DFT results

## Nb4 Ta3 (I4/mmm), (001) plane strained biaxially by -0.8%
r2SCAN meta-GGA results
electronic density of states near the Fermi level (within about 0.2 eV): 1.413 states/eV per atom
strain energy E<sub>s</sub>: 1.827 meV per atom
mean in-plane stress (negative in compression): -1.754 GPa

## Ag1 Cu3 Nb6 (Amm2), (010) plane strained biaxially by -0.75%
DFT (PBEsol) results
electronic density of states near the Fermi level (within about 0.2 eV): 0.603 states/eV per atom
strain energy E<sub>s</sub>: 1.592 meV per atom
mean in-plane stress (negative in compression): -2.304 GPa

## Fe1 O3 Pb1 (Pm-3m)
HSE12 results
electronic density of states near the Fermi level (within about 0.2 eV): 0.107 states/eV per atom
DOS spin polarization near E<sub>F</sub>: 55.52 %
largest atomic spin magnetic moment: 3.765 Bohr magnetons
measured: Fe1 O3 Pb1 (charge-ordered orthorhombic perovskite superstructure, Cmcm): ordered moment 3.8 μB (for Fe, 2 K, neutron powder diffraction)

## L10 NiFe (P4/mmm)
LDA+SOC results
electronic density of states near the Fermi level (within about 0.2 eV): 0.734 states/eV per atom
largest atomic spin magnetic moment: 2.508 Bohr magnetons
largest absolute orbital contribution to an atom's magnetic moment: 0.057 Bohr magnetons
measured: Fe0.5Ni0.5 (alloy, Fm-3m): ordered moment 2.54 μB (single crystal, for Fe, 300 K, disordered, neutron scattering)

## Fe1 Ti4 (I4/m)
r²SCAN-L results
electronic density of states near the Fermi level (within about 0.2 eV): 1.301 states/eV per atom

## Ag1 Ga1 Sr1 Zn2 (I4mm)
r2SCAN meta-GGA results
electronic density of states near the Fermi level (within about 0.2 eV): 0.452 states/eV per atom
ħω_p (directional average): 5.376 eV
ab-plane unscreened plasma frequency: 5.337 eV
bare c-axis plasma frequency ω<sub>p</sub>,c: 5.452 eV
directionally averaged resistivity–mean free path product: 13.26 10⁻¹⁶ Ω m²
ρλ perpendicular to the c-axis: 12.29 10⁻¹⁶ Ω m²

## IrAuIn2 (Fm-3m)
BEEF-vdW results
electronic density of states near the Fermi level (within about 0.2 eV): 0.468 states/eV per atom
mean magnitude of the group velocity on the Fermi surface: 7.609 10⁵ m/s
elastic tensor component C<sub>11</sub>: 108.7 GPa
elastic tensor component C<sub>12</sub>: 113.9 GPa
elastic tensor component C<sub>44</sub>: 30.39 GPa

## In1 O1 Sr3 (Pm-3m)
DFT-LDA results
electronic density of states near the Fermi level (within about 0.2 eV): 1.000 states/eV per atom